Computed values

Task: estimate the DFT (PBEsol) result for HfTe (#187).
Answer: ΔHf -0.75 eV per atom

Task: estimate the DFT (PBEsol) result for Rb5NaS2Te (#123).
Answer: atomic volume 48.2 Å³ per atom

Task: estimate the MACE-MPA-0+D3(BJ) (machine-learned potential) result for ordered MgAl0.5Ga1.5O4 (#166).
Answer: ΔHf -2.57 eV per atom

Task: estimate the HSE06 hybrid DFT result for NiAs-type NbS (+1% uniaxial strain along [1-100]).
Answer: calculated energy band gap 0.00 eV

Q: What does r2SCAN meta-GGA give for ordered CsNa0.75Li0.25Se (#121)?
A: The mean electronic dielectric constant ε∞ is 3.807, the long-wavelength index of refraction (isotropic average) is 1.951 and the optical anisotropy Δn (ne − no) is -0.019.

Task: estimate the DFT (PBEsol) result for CdLaZnIn2 (#107).
Answer: atomic volume 23.5 Å³ per atom

Q: What does DFT (PBEsol) give for ordered Mg0.5Cd0.25Zn0.25Te (#8) (remark: without LO-TO splitting)?
A: The maximum zone-center phonon frequency (no LO-TO splitting) is 264 cm⁻¹.

Task: estimate the vdW-DF3-opt1 result for Al2Si2S5O (#8).
Answer: atomic volume 17.6 Å³ per atom

Task: estimate the MACE-MPA-0 (machine-learned potential) result for LaMgAuAg (#160).
Answer: atomic volume 24.1 Å³ per atom

Task: estimate the r2SCAN+rVV10 result for NiNbAl2 (#123).
Answer: DOS near EF (about ±0.2 eV) 0.532 states/eV per atom, average vF 4.235 10⁵ m/s, Drude plasma energy ħω_p averaged over directions 4.541 eV, Drude plasma frequency for light polarized in the basal plane 4.565 eV, Drude ħω_p (c-axis component) 4.492 eV and bulk resistivity × MFP, directional mean 11.43 10⁻¹⁶ Ω m²

Task: estimate the DFT (PBEsol) result for HgSn4S5 (R-3m) (on the lattice of PbSn4S5) (remark: without LO-TO splitting).
Answer: maximum zone-center phonon frequency (no LO-TO splitting) 212 cm⁻¹

Task: estimate the SevenNet-l3i5 (machine-learned potential) result for InFeF6 (#2).
Answer: atomic volume 15.2 Å³ per atom

Task: estimate the rev-vdW-DF2 result for HgRh2NiC (#123).
Answer: DOS near EF (about ±0.2 eV) 0.328 states/eV per atom

Q: What does r2SCAN meta-GGA give for Cu2GeTe3 (#44) (-2.25% uniaxial strain along [001], other dimensions held)?
A: The DOS near EF (about ±0.2 eV) is 0.153 states/eV per atom, the total energy per atom referenced to zero strain is 3.250 meV atom⁻¹ and the uniaxial stress (tension positive) is -1.733 GPa.

Task: estimate the SCAN result for B2Al2NAs2P (#1) (remark: doubtful: it includes the strain energy of another functional's geometry).
Answer: energy of mixing ΔE_mix (reference states: B2Al2NP3 and B2Al2NAs3, both in space group C2) -8.264 meV atom⁻¹

Q: What does PET-MAD-S 1.6 (machine-learned potential) give for NaTl2NbSe4 (I-42m)?
A: The modulus of rigidity (Hill average) is 6.09 GPa, the E_VRH is 16.62 GPa, the C11 is 40.41 GPa, the C12 is 11.42 GPa, the C13 is 10.74 GPa and the C33 is 36.22 GPa.

Task: estimate the DFT (PBEsol) result for RbCsAg3AuSb2 (#8).
Answer: wavenumber of the lowest-lying optical phonon at the Brillouin zone centre (negative if imaginary) 26.59 cm⁻¹

Q: What does DFT (PBEsol) give for CsInTe2 (#5)?
A: The crystal density is 4.231 g cm⁻³, the average nearest-neighbor distance is 3.051 Å, the b-axis lattice constant is 8.081 Å, the c-axis length is 7.220 Å, the conventional unit cell angle β is 100.2 ° and the average nearest-neighbor distance at the 4-coordinate In site is 2.804 Å.

Q: What does HISS give for MgCu2Ga (#123)?
A: The atomic volume is 14.2 Å³ per atom.

Task: estimate the DFT (PBEsol) result for Au5Sn (#5).
Answer: ΔHf -0.06 eV per atom
In experiments on Au5Sn (ζ′, hcp, R32), the formation enthalpy is -34.8 kJ/mol.

Task: estimate the PET-MAD-S 1.6 (machine-learned potential) result for La2O3 (#167).
Answer: atomic volume 17.5 Å³ per atom
In experiments on La2O3 (Ia-3), the volume is 18.62 Å³/atom (diffraction).

Task: estimate the MACE-MPA-0 (machine-learned potential) result for ordered Mg0.25Cd0.25Zn0.5O (#160) (remark: without LO-TO splitting).
Answer: maximum zone-center phonon frequency (no LO-TO splitting) 551 cm⁻¹

Q: What does HSE06 hybrid DFT give for ordered Cd0.5Hg0.25Zn0.25S (#160)?
A: The wavenumber of the lowest-lying optical phonon at the Brillouin zone centre (negative if imaginary) is 29.03 cm⁻¹.

Q: What does DFT (PBEsol) give for WAu6Sn (#123)?
A: The compression modulus is 156 GPa.

Q: What does r2SCAN meta-GGA give for Ca2C3 (#12)?
A: The atomic volume is 14.6 Å³ per atom.

Task: estimate the HSE06 hybrid DFT result for WV2C3 (Amm2).
Answer: calculated energy band gap 0.00 eV

Task: estimate the MACE-MPA-0+D3(BJ) (machine-learned potential) result for NaZnP (#187).
Answer: ΔHf -0.38 eV per atom

Task: estimate the CHGNet 0.3.0 (machine-learned potential) result for Ba3Cu2O5 (#71).
Answer: compression modulus 87 GPa

Q: What does PET-OMat-S (machine-learned potential) give for Ni5GeAl (#123)?
A: The wavenumber of the lowest-lying optical phonon at the Brillouin zone centre (negative if imaginary) is 121.0 cm⁻¹.

Q: What does DFT-LDA give for TiTa2Mn (#123)?
A: The DOS near EF (about ±0.2 eV) is 0.997 states/eV per atom and the average vF is 4.145 10⁵ m/s.

Task: estimate the DFT (PBEsol) result for SrBe2PAs (#107).
Answer: me* 0.60 m₀

Q: What does HLE17 give for ordered Hf0.25Zr0.75S0.75Se1.25 (#156)?
A: The calculated energy band gap is 0.69 eV.